Formula & Space group & Theory & Bulk modulus B$_{0}$ [GPa] & lab value \\
\hline
HgAlSiO4(OH) & Pnma, #62 & r2SCAN meta-GGA & 138 & - \\
hexagonal Ti$_{4}$AlC$_{3}$ (titanium aluminum carbide) & P6$_{3}$/mmc & r2SCAN meta-GGA & 183 & - \\
SrGa$_{12}$O$_{19}$ magnetoplumbite & - & r2SCAN meta-GGA & 197 & - \\
rhombohedral GeP$_{2}$S$_{6}$ & R3 & r²SCAN+rVV10 & 28 & - \\
orthorhombic LaGaN (lanthanum gallium nitride) & Cmcm & r²SCAN+rVV10 & 104 & - \\
Ca2CuAl2Si3 & P3m1 & r2SCAN meta-GGA & 66 & - \\
triclinic Gd$_{16}$Si$_{7}$O$_{36}$(AsO$_{4}$) & P1 & r2SCAN meta-GGA & 137 & - \\
Ca2Au2O7 & Imma & r2SCAN meta-GGA & 150 & - \\
tetragonal Na$_{2}$PdSnSe$_{4}$ (sodium palladium tin selenide) & I4/mcm & r2SCAN meta-GGA & 28 & - \\
Au2HfAl & Fm-3m & GGA-PBEsol & 160 & - \\
Ba6La3Cu6Ta3O25 & Cmmm & r2SCAN meta-GGA & 146 & - \\
rhombohedral intermetallic TcPt$_{3}$ & R$\bar{3}$m & r2SCAN meta-GGA & 281 & - \\
tetragonal Y$_{2}$MnRh$_{5}$B$_{2}$ (yttrium manganese rhodium boride) & P4/mbm & r2SCAN meta-GGA & 173 & - \\
Dy6Ni16Si7 & Pmm2 & r2SCAN meta-GGA & 139 & - \\
Yb2ScTaO6 & P-1 & r2SCAN meta-GGA & 152 & - \\
monoclinic intermetallic Ti$_{3}$Ru$_{3}$Pt$_{2}$ & P2/m & r2SCAN meta-GGA & 235 & - \\
YbAl3 & P63/mmc & r2SCAN meta-GGA & 69 & YbAl3 (Pm-3m): bulk modulus 91.3 GPa (polycrystal, 295 K, resonant ultrasound spectroscopy) \\
rhombohedral Ti$_{3}$TaC$_{4}$ (titanium tantalum carbide) & R$\bar{3}$m & r2SCAN meta-GGA & 279 & - \\
Ca2Mg3Au9 & C222 & r2SCAN meta-GGA & 94 & - \\
inverse trirutile Cr2WO6 & P42/mnm & r²SCAN+U & 233 & - \\
tetragonal RbLiO (rubidium lithium oxide) & P4/nmm & r²SCAN+rVV10 & 32 & - \\
V3O7 & Pbca & r²SCAN+U & 60 & - \\
tetragonal intermetallic Ni$_{3}$Ga$_{3}$Al & I4$_{1}$/acd & r2SCAN meta-GGA & 156 & - \\
triclinic Hg$_{2}$Mo$_{3}$I$_{7}$Cl & P$\bar{1}$ & r²SCAN+rVV10 & 12 & - \\